crystal & symmetry & system & method & remark & result & measured \\
\hline
RuNiGeSi & Pmn2₁, no. 31 & uniaxial strain ε = -1% along [100] & r2SCAN & - & longest distance from Ge to its first shell of neighbours 2.707 Å; mean transverse strain 0.258 % & - \\
La₂Mn₃Ir₃Ge₄ & P2/m, no. 10 & - & r2SCAN & - & density of states within about 0.4 eV of the Fermi level 0.531 states/eV per atom; spin polarisation near the Fermi level -16.49 %; largest spin moment on one atom 3.134 μB & - \\
Zr2Ti3 & R-3m & - & EAM (force field) & - & bulk modulus 106 GPa & - \\
MgZn2O3 & P63mc & +2% biaxial strain in the (10-10) plane & PBE & doubtful: the differences between the cells may be largely numerical noise or rounding & mean electron mass 0.21 electron masses & - \\
InTe & I4/mcm, no. 140 & - & PBE & - & lowest optical phonon at the zone centre (negative if imaginary) -73.28 cm⁻¹ & - \\
ZrMo3N4 & P2/m & - & PET-MAD-S 1.6 (machine-learned potential) & - & lowest optical phonon at the zone centre (negative if imaginary) -240.4 cm⁻¹ & - \\
LiPtInGa & F-43m & on the lattice of LiPtAgGa & TPSS & - & density of states within about 0.2 eV of the Fermi level 0.237 states/eV per atom; mean Fermi velocity 10.61 10⁵ m/s & - \\
YInB₂N₄ & Cm, no. 8 & - & PET-OMat-S (machine-learned potential) & - & shear modulus (Hill average) 35.88 GPa; Young's modulus (Hill average) 97.26 GPa; Poisson's ratio (Hill average) 0.355; longitudinal speed of sound in a polycrystal 5.928 km/s; transverse speed of sound in a polycrystal 2.807 km/s; elastic Debye temperature 401.7 K & - \\
antiperovskite Sc₃SnC & - & - & AM05 & - & volume 18 Å³ per atom & - \\
InGaPAs & P3m1 & -2.4% biaxial strain in the (0001) plane & PBEsol & - & strain normal to the (0001) plane 1.174 % & - \\
FeCoO₂ & P3m1, no. 156 & - & MACE-MPA-0 (machine-learned potential) & - & volume 11 Å³ per atom & - \\
ZrSnSSe₃ & P3m1, no. 156 & - & r²SCAN+D3(BJ) & - & lattice constant a 3.775 Å; lattice constant c 12.26 Å; density 5.256 g/cm³; mean distance to the nearest neighbour 2.656 Å; shortest distance from Se to its first shell of neighbours 2.698 Å; longest distance from Se to its first shell of neighbours 2.703 Å & - \\
LiC & Fm3̄m, no. 225 & - & PBE & - & calculated band gap 0.0 eV & - \\
La₄Co₃O₁₀ & I4/mmm, no. 139 & - & PBEsol & - & calculated band gap 0.0 eV & - \\
Sc2InGaSe6 & R3 & +2% biaxial strain in the (0001) plane & r2SCAN & - & lattice constant a 6.903 Å; lattice constant c 17.95 Å; density 5.030 g/cm³; mean distance to the nearest neighbour 2.638 Å; shortest distance from In to its first shell of neighbours 2.685 Å; longest distance from In to its first shell of neighbours 2.940 Å & - \\
WMoS₂Se₂ & Pm, no. 6 & - & PBE+D3(BJ) & - & calculated smallest direct gap 1.419 eV & WMoS2Se2 (alloy, P63/mmc): optical gap = 1.74 eV (nanostructure, UV-Vis absorbance) \\